crystal & space group & case & functional & remark & result & experiment \\
\hline
BaLa2O4 & Fd-3m & - & DFT (r2SCAN) & without LO-TO splitting & highest-frequency Γ mode without LO–TO splitting 488 cm-1 & - \\
Cs$_2$RuBrCl$_5$ & No. 107 & - & HSE12s & doubtful: the run may have ended in a false, metastable or unconverged electronic or spin state & calculated E$_{gap}$ 0.00 eV & - \\
ZnAlSbTe & R3m & - & DFT (PBEsol) & - & volume per atom 28.6 Å³ per atom & - \\
Ba2SnPbO6 & C2/m & - & HSEsol & - & calculated E$_{gap}$ 1.56 eV & - \\
KLu$_2$NbO$_6$ & No. 146 & - & MACE-MPA-0 (machine-learned potential) & - & lowest zone-center optical phonon frequency (negative if imaginary) 97.88 cm-1 & - \\
HfTaGaC & No. 164 & biaxially strained by +1% in the (11$\bar{2}$0) plane, cell otherwise fixed & hybrid DFT (HSE06) & - & calculated E$_{gap}$ 0.00 eV & - \\
TiVNi$_6$ & No. 65 & - & SOGGA & - & DOS near E$_F$ (about ±0.2 eV) 0.716 states/eV per atom & - \\
InGaTe3 & Cmc21 & - & HSE06+D3(BJ) & - & calculated E$_{gap}$ 0.92 eV & - \\
VZrCN & No. 129 & in the unit cell of VTiCN & PBEsol+DMFT & - & largest long-lived d-shell local moment in the paramagnetic state 0.163 μB; max. d-shell μ$_{inst}$ 1.739 μB; quasiparticle mass enhancement 1/Z 1.162 & - \\
La$_2$Ir$_2$Au & No. 71 & - & DFT (PBEsol) & without LO-TO splitting & highest-frequency Γ mode without LO–TO splitting 148 cm-1 & - \\
Co$_3$Ag$_2$Ni$_3$ & No. 156 & - & PET-OMat-S (machine-learned potential) & - & volume per atom 12.6 Å³ per atom & - \\
Na$_2$PdC$_2$ & No. 164 & -3.6% [0001] uniaxial strain & DFT (PBEsol) & - & lowest zone-center optical phonon frequency (negative if imaginary) 84.97 cm-1 & - \\
SrAg3AlGa & P63/mmc & - & SCAN+rVV10 & - & volume per atom 20.1 Å³ per atom & - \\
GeO$_2$ (germanium dioxide) & No. 40 & - & SOGGA & - & calculated E$_{gap}$ 3.73 eV & GeO2 (rutile, P42/mnm): band gap 4.68 eV (10 K, optical absorption) \\
La2RuGe & Amm2 & - & HISS & - & lowest zone-center optical phonon frequency (negative if imaginary) 69.64 cm-1 & - \\
ScGe$_2$NbO$_8$ & No. 82 & - & DFT (PBEsol) & - & lowest zone-center optical phonon frequency (negative if imaginary) 141.8 cm-1; direction-averaged optical dielectric constant 5.538; average lattice thermal conductivity at 300 K 6.049 W/m·K; in-plane (⊥ c) lattice thermal conductivity at 300 K 6.854 W/m·K; c-axis component of the lattice thermal conductivity tensor at 300 K 4.441 W/m·K; directionally averaged lattice thermal conductivity at 300 K without isotope scattering 6.088 W/m·K & - \\
Mg$_2$HgZnTe$_4$ & No. 25 & +0.8% equibiaxial strain in (100) & DFT (r2SCAN) & - & lattice constant a 4.497 Å; lattice parameter b 9.143 Å; c 6.446 Å; density ρ 5.169 g/cm³; average distance from each atom to its closest neighbor 2.742 Å; shortest Mg nearest-neighbour distance 2.793 Å & - \\
Sr$_4$ZrPb$_3$O$_{12}$ & No. 2 & -1.6% equibiaxial strain in (010) & r2SCAN+SOC & - & strain energy E$_s$ 5.463 meV per atom; mean in-plane stress σ$_∥$ (positive = tensile) -3.852 GPa & - \\
La$_2$AsTe & No. 123 & - & MS1 & - & DOS near E$_F$ (about ±0.2 eV) 0.390 states/eV per atom; Fermi-surface average of v$_F$ 6.878 10⁵ m/s & - \\
CdHgTe2 & R3m & - & r2SCANh & - & calculated direct band gap 0.575 eV & - \\
SrLaCo$_2$N$_2$ & No. 115 & - & DFT (r2SCAN) & doubtful: a missing or small moment may come from starting with too little spin, or none & ΔH$_f$ -0.67 eV/atom & - \\
Zn$_2$HgO$_3$ & No. 166 & - & DFT (r2SCAN) & doubtful & directionally averaged hole effective mass (harmonic mean) 1.081 m0 & - \\
Ga2Al2N3As & Cm & - & rSCAN & - & DOS near E$_F$ (about ±0.2 eV) 0.065 states/eV per atom & - \\
Ba$_2$La$_2$Ag$_2$SeS$_5$ & No. 8 & - & rev-vdW-DF2 & - & calculated E$_{gap}$ 1.21 eV & - \\